Q: What does r²SCAN+rVV10 give for the (11-20) surface of CdHgSeTe in P3m1 (9.1 Å film) (remark: doubtful: it includes the strain energy of another functional's geometry)?
A: The E<sub>surf</sub> is 0.26 J/m².

Q: What does PBEsol give for rutile-type RuO<sub>2</sub> (100) (4.5 Å film)?
A: The E<sub>surf</sub> is 1.70 J/m².

Task: estimate the PBE result for HfSnO<sub>4</sub> in P2<sub>1</sub>/m (remark: doubtful: it includes the strain energy of another functional's geometry).
Answer: ΔE<sub>f</sub> -2.43 eV atom⁻¹

Task: estimate the PBE result for the (001) surface of Sc2TaNbO8 in Immm (6.8 Å film).
Answer: CBM depth below vacuum 3.88 eV

Task: estimate the PBEsol result for neutral antisite Si on the Sn sublattice in ordered Sn<sub>0.125</sub>Si<sub>0.375</sub>Ge<sub>0.5</sub> in Pmm2 (32-atom cell).
Answer: computed largest eigenvalue gap in the neighborhood of the Fermi level 0.346 eV and computed gap between the highest occupied and lowest unoccupied levels 0.346 eV

Task: estimate the LDA result for the (11-20) surface of InAlO3 in R3c (5.1 Å film).
Answer: CBM depth below vacuum 5.01 eV

Task: estimate the PBEsol result for Al<sub>2</sub>Cu (11-20) in P-3m1 (5.7 Å film).
Answer: E<sub>surf</sub> 1.24 J/m²

Q: What does r²SCAN+rVV10 give for ReW<sub>2</sub>MoTe<sub>8</sub> in Pm?
A: The D(E) averaged from about 0.4 eV below to about 0.4 eV above E<sub>F</sub> is 0.352 states/eV per atom.

Q: What does r2SCAN give for Ga incorporated on the Si sublattice in HfZr<sub>2</sub>SiO<sub>8</sub> in I-4 (1 in 4) (remark: doubtful: it includes the strain energy of another functional's geometry)?
A: The substitutional energy is 5.17 eV.

Task: estimate the optB88-vdW result for a neutral Pd-on-Se antisite in PdSe2 in Pbca (24-atom cell, Se-rich) (remark: doubtful: it includes the strain energy of another functional's geometry).
Answer: defect formation enthalpy ΔH<sub>f</sub> 1.31 eV

Q: What does LDA give for a (11-20) surface slab of VB<sub>2</sub> (about 8 Å thick, with Ta for the outermost V)?
A: The D(E) averaged from about 0.2 eV below to about 0.2 eV above E<sub>F</sub> is 0.257 states/eV per atom.

Task: estimate the LDA result for an atomically thin sheet of BiSbSeTe<sub>2</sub> in R3m (1 layer) (remark: doubtful).
Answer: CBM depth below vacuum 4.64 eV

Q: What does TPSS give for a neutral vacancy on the Si sublattice (next to 2 Ge and 2 Si) in ordered Ge<sub>0.25</sub>Si<sub>0.75</sub> in P2/m (32-atom cell) (remark: doubtful: the moment doesn't fit the electron count, so bands are partly filled on this k-mesh)?
A: The M<sub>tot</sub> per cell is 0.520 μB and the maximum local spin moment is 0.110 μB.

Q: What does r2SCAN give for YScSi<sub>2</sub>O<sub>7</sub> in C2/m?
A: The computed largest eigenvalue gap in the neighborhood of the Fermi level is 5.179 eV and the computed gap between the highest occupied and lowest unoccupied levels is 5.179 eV.

Q: What does PBE give for N substituting for C in Al2CS in R3m (1 in 7) (remark: doubtful: it includes the strain energy of another functional's geometry)?
A: The substitutional energy is -1.57 eV.

Q: What does LDA give for a sheet of LaYC2I2 in Cm (1 layer) (remark: doubtful)?
A: The WF is 4.78 eV.

Task: estimate the rev-vdW-DF2 result for ordered TlCl<sub>0.5</sub>I<sub>0.5</sub> in Amm2.
Answer: volume 35.5 Å³/atom

Q: What does PBEsol give for sulvanite Cu<sub>3</sub>VS<sub>4</sub> in P-43m?
A: The volume is 18.8 Å³/atom.
Experimentally, Cu3VS4 (P-43m) has a volume of 19.59 Å³/atom (diffraction).

Task: estimate the PBEsol result for Ge incorporated on the As sublattice (next to 4 Ga) in Ga<sub>5</sub>AlP<sub>3</sub>As<sub>3</sub> in P1 (1 in 9).
Answer: substitutional energy 1.30 eV

Task: estimate the PBE result for a (100) surface slab of Pd<sub>2</sub>Ni<sub>3</sub> (about 7 Å thick ({211} on the underlying cubic axes)).
Answer: WF 4.75 eV

Q: What does PET-MAD-S 1.6 (machine-learned potential) give for WMoN2 in P3m1?
A: The elastic modulus C<sub>44</sub> is 42.61 GPa.

Q: What does PET-MAD-S 1.6 (machine-learned potential) give for Zr4Al2SbP in Pm?
A: The shear modulus (VRH average) is 66.43 GPa, the modulus of elasticity (Hill average) is 167.1 GPa, the highest Γ-point phonon frequency of the simulation cell is 350.8 cm⁻¹ and the E<sub>mix</sub> (ref. Zr<sub>2</sub>AlSb and Zr<sub>2</sub>AlP, both Pmn21) is 15.29 meV per atom.

Q: What does HSE06 give for the (11-20) surface of HgZnSe2 in R3m (10.4 Å film)?
A: The computed minimum direct energy gap is 1.709 eV.

Task: estimate the PET-MAD-S 1.6 (machine-learned potential) result for Si<sub>5</sub>C<sub>3</sub> (010) in Cm (8.0 Å film) (remark: doubtful: the cells may differ in a second way, such as a distortion that only some of them made, so their differences needn't come from the stated change).
Answer: E<sub>surf</sub> 1.26 J/m²